{"formula": "caesium manganese chloride", "sg": "R-3m", "xc": "r²SCAN", "net magnetic moment μ [Bohr magnetons per atom]": 0.00}
{"formula": "magnesium monosulfide", "sg": "P63/mmc", "xc": "r²SCAN+rVV10", "formation energy [eV per atom]": -1.63, "experimental value": "MgS (Fm-3m): formation enthalpy = -345 kJ/mol (298 K, thermochemical tables)"}
{"formula": "LiTaO3", "sg": "R-3c", "xc": "HSE", "theoretical band-gap energy [eV]": 4.82, "experimental value": "LiTaO3 (R3c): band gap = 4.8 eV (powder, UV-vis diffuse reflectance)"}
{"formula": "FeLa2Sb4", "sg": "P-4m2", "xc": "r²SCAN", "density [g cm⁻³]": 6.81, "ΔE vs. competing phases [meV atom⁻¹]": 62, "cohesion energy [eV per atom]": 4.07, "electronic DOS g(E_F) [per eV per atom]": 0.56}